Computed values

DFT-r2SCAN predicts that elpasolite Cs2KScCl6 (Fm-3m) (remark: without LO-TO splitting) has a top zone-centre optical mode of 302 1/cm.
DFT-r2SCAN gives tetragonal MgZnGeS4 (I-4) (uniaxially strained by +1.2% along [110]) a static relative permittivity of 8.
r2SCAN+rVV10 predicts that orthorhombic Mg2PtO4 (Imma) has a heat of formation of -2.0 eV atom⁻¹.
DFT-HSE06 predicts that trigonal SrTiP2O8 (P-3) has a conduction-band effective mass of 2.14 m0.
LAK predicts that tetragonal Ti2Pt2NiCuAl2 (P-4m2) has a DOS near EF (about ±0.2 eV) of 0.571 states/eV per atom.
DFT (LDA) gives RbMgN3O6 (R3) a volume per atom of 12 Å^3/atom.
rVV10 gives BiRhCl6 (C2) (remark: doubtful) a hole effective mass mh* harmonically averaged over directions of 3.102 m0.
DFT-PBEsol gives rhombohedral PdPtF6 (R-3) (uniaxially strained by +0.5% along [0001]) a volume per atom of 13 Å^3/atom. In experiments on unstrained PdPtF6 (R-3), the volume is 13.11 Å³/atom (diffraction).